Computed values

With LDA, we obtain for a ZnPt2Sc(100) slab in I-4m2, tetragonal (5.7 Å slab) a vacuum work function of 4.66 eV.
With r2SCAN, we obtain for the (100) surface of V8Mo in I4/mmm (8.9 Å film) a mean NN distance of 2.514 Å, a separation of the film's two opposite outermost atomic planes of 7.165 Å and a smallest interatomic separation of 2.455 Å.
Calculations on a (110) film of Au2Al (about 8 Å thick) with vdW-DF3-opt2 (remark: doubtful) yield a vacuum work function of 4.87 eV.
Calculations on P substituting for O in alpha-PbO2-type SnO2 in Pbcn (1 in 16) with r2SCAN+D3(BJ) yield a substitutional energy of 6.47 eV.
With HSE06, we obtain for P substituting for O in Gd2O3 in Ia-3 (1 in 24) (remark: doubtful) a calculated largest eigenvalue gap in the neighborhood of the Fermi level of 1.803 eV. Measurements on undoped Gd2O3 (Ia-3) find a band gap of 5.4 eV (at an unstated temperature).
With HSE06, we obtain for a Mg5SrP4(11-20) slab in P-3m1, trigonal (4.2 Å slab) an electron affinity of 2.71 eV.
With HSE06, we obtain for the (110) surface of Hf2CrRh in P4/mmm (9.0 Å film) (remark: doubtful: it includes the strain energy of another functional's geometry) a surface energy per unit area of 1.66 J m-2.
With PBEsol, we obtain for a film with its surfaces parallel to the (100) planes of BiPdCa (thickness ≈ 11 Å, indices referred to the ordered cell) a vacuum work function of 3.88 eV.
With optPBE-vdW, we obtain for an iron-for-nickel substitution in ZnNiRhSc in F-43m, cubic (1 in every 8 substituted) a substitutional energy of 0.87 eV.
Calculations on SnPt7 in Fm-3m, cubic with vdW-DF2 yield a density of states within about 0.4 eV of the Fermi energy of 1.170 states/eV per atom.
With r2SCAN, we obtain for a Sc5CN4(100) slab in I4/m, tetragonal (10.7 Å slab) a mean NN distance of 2.162 Å, a separation of the film's two opposite outermost atomic planes of 9.863 Å and a smallest interatomic separation of 2.052 Å.
Calculations on a gallium-for-indium substitution in InAg5 in R32, rhombohedral (1 in every 4 substituted) with HSE06 yield a density of states within about 0.4 eV of the Fermi energy of 0.227 states/eV per atom.